Within SevenNet-l3i5 (machine-learned potential), trigonal Hf$_2$Zr$_2$C (space group P$\bar{3}$m1) is found to have an average volume per atom of 20 Å³ per atom.

Within HSE06+D3(BJ), monoclinic VMoNbS$_6$ (space group Cm) is found to have an average volume per atom of 17 Å³ per atom.

Within vdW-DF3-opt1, monoclinic Ca$_2$Zn$_2$SiGe (space group C2/m) (remark: doubtful: it includes the strain energy of another functional's geometry) is found to have a formation enthalpy of -0.6 eV atom⁻¹.

Measurements on unstrained SrC2 (I4/mmm) find a volume of 19.09 Å³/atom (diffraction). CaC2-type strontium carbide ((001) biaxial strain, ε = -3%) was studied in PBEsol, where its average volume per atom equals 17 Å³ per atom.

In experiments on unstrained KNbO3 (Amm2), the electronic permittivity is 4.69 and the refractive index is 2.3. Within r2SCAN, orthorhombic potassium niobate (shear strain of +3.38% between the [001] and [100] directions) is found to have a lowest zone-centre optic mode frequency (negative when imaginary) of 156.0 cm-1, a one-third of the trace of the high-frequency dielectric tensor of 4.838 and a long-wavelength refractive index n$_∞$ averaged over polarisation directions of 2.200.

Within HSE06, orthorhombic Ta$_2$PtPd (space group Amm2) is found to have a calculated VBM–CBM gap of 0.0 eV.

As measured, GaN (P63mc) has a volume of 11.52 Å³/atom (diffraction). Within PET-MAD-S 1.6 (machine-learned potential), wurtzite GaN (space group P63mc) is found to have an average volume per atom of 11 Å³ per atom.

tetragonal VNb$_2$Rh$_3$ (space group P4/mmm) was studied in PBEsol, where its average volume per atom equals 15 Å³ per atom.

Within LDA, Hg3ZnTe4 (space group Amm2) (at 4 GPa) is found to have an average volume per atom of 30 Å³ per atom.

Nb3MoO6 (space group R3) was studied in PBEsol (remark: doubtful: two programs disagree under PBEsol), where its formation enthalpy equals -2.2 eV atom⁻¹.

Within r2SCAN, Rh2CdHg3 (space group Cmmm) is found to have a longest Cd–neighbour distance in the first coordination sphere of 3.011 angstrom.

Within rSCAN, tetragonal ditantalum silicide (space group I4/mcm) (uniaxial [100] strain of -1.2%) is found to have an electronic DOS in a window of about ±0.2 eV centered on the Fermi energy of 0.506 states/eV per atom, a strain-induced change in total energy of 1.826 meV atom⁻¹ and a uniaxial stress (+ tensile, − compressive) of -2.924 GPa.

Within PET-MAD-S 1.6 (machine-learned potential), trigonal MgZn$_3$SSe$_3$ (space group P3m1) is found to have a formation enthalpy of -1.0 eV atom⁻¹.

Within PBE0-1/3, MgV2O6 (space group C2/m) (-3.6% uniaxial strain along [100], other dimensions held) (remark: doubtful: a label or description may not fit the structure that was computed) is found to have a calculated VBM–CBM gap of 5.9 eV.

Within HSE12, orthorhombic TiPd martensite ((100) plane strained biaxially by +2.4%, remaining dimensions unchanged) (remark: without LO-TO splitting) is found to have an ω$_{max}$(Γ) of 214 cm-1.

CsLiI2 (space group P4/nmm) was studied in PET-MAD-S 1.6 (machine-learned potential), where its average volume per atom equals 42 Å³ per atom.

Within PET-MAD-S 1.6 (machine-learned potential), hexagonal LiTiNO (space group P$\bar{6}$m2) is found to have a shear modulus (VRH average) of 69.97 GPa, a VRH-averaged elastic modulus E of 184.5 GPa, an elastic stiffness c11 of 238.7 GPa, an elastic stiffness c12 of 190.3 GPa, an elastic stiffness c13 of 57.07 GPa and an elastic stiffness c33 of 439.4 GPa.

orthorhombic platinum silicide ((100) biaxial strain, ε = -1.5%) was studied in PBEsol, where its lowest zone-centre optic mode frequency (negative when imaginary) equals 15.05 cm-1.

tetragonal HfTiNbN$_3$ (space group I4mm) was studied in SG4, where its calculated VBM–CBM gap equals 0.0 eV.

Within LAK, orthorhombic TlInZnSiTe$_4$ (space group I222) (uniaxial [100] strain of +1%) is found to have a calculated VBM–CBM gap of 0.6 eV.

orthorhombic Sr$_2$HfS$_4$ (space group Pbam) (uniaxial [010] strain of -0.5%) was studied in PBEsol (remark: doubtful), where its one-third of the trace of the high-frequency dielectric tensor equals 6.284 and its long-wavelength refractive index n$_∞$ averaged over polarisation directions equals 2.507.

Measurements on unstrained SiS2 (I-42d) find a volume of 21.34 Å³/atom (diffraction). CdI2-type SiS2 (space group P-3m1) (-0.5% uniaxial strain along [11-20]) was studied in BEEF-vdW, where its average volume per atom equals 20 Å³ per atom.

Within PBEsol, orthorhombic GeGa$_2$O$_4$ (space group Ama2) ((010) biaxial strain, ε = -1%) is found to have a calculated direct band gap of 3.350 eV.

Within r2SCAN, rhombohedral CdHgSTe (space group R3m) ((10$\bar{1}$0) biaxial strain, ε = -1.2%) is found to have a strain-induced change in total energy of 1.622 meV atom⁻¹ and an average in-plane normal stress (+ tensile, − compressive) of -0.755 GPa.

Within PBEsol, AgBiF4 (space group I41/amd) (+1.6% biaxial strain in the (001) plane) is found to have a calculated VBM–CBM gap of 2.9 eV.

monoclinic La$_6$As$_2$SbBi$_3$ (space group C2/m) was studied in MACE-MPA-0 (machine-learned potential), where its formation enthalpy equals -1.3 eV atom⁻¹.

BeZn2S3 (space group Imm2) was studied in r2SCAN (remark: doubtful), where its conduction-band effective mass equals 0.25 m0.

tetragonal PbSi$_6$C (space group P$\bar{4}$2m) was studied in MACE-MPA-0 (machine-learned potential) (remark: doubtful: it relaxed to a cell whose proportions differ from the given one's by over 8%), where its shear modulus (VRH average) equals 20.37 GPa, its VRH-averaged elastic modulus E equals 56.18 GPa, its elastic stiffness c11 equals 113.4 GPa, its elastic stiffness c12 equals 79.79 GPa, its elastic stiffness c13 equals 65.57 GPa and its elastic stiffness c33 equals 76.78 GPa.

BaMgAsBr (space group P4/nmm) (-2% biaxial strain in the (110) plane) was studied in HSE06, where its lowest zone-centre optic mode frequency (negative when imaginary) equals 44.41 cm-1.

Within r2SCAN+rVV10, rhombohedral RbBiSeTe (space group R3m) is found to have an average volume per atom of 35 Å³ per atom.

cubic polonium dioxide (space group Fm$\bar{3}$m) ((001) biaxial strain, ε = +2%) was studied in SOGGA, where its calculated VBM–CBM gap equals 1.3 eV.

Within AM05, trigonal TiNb$_2$Si$_2$C$_5$ (space group P3m1) is found to have an average volume per atom of 12 Å³ per atom.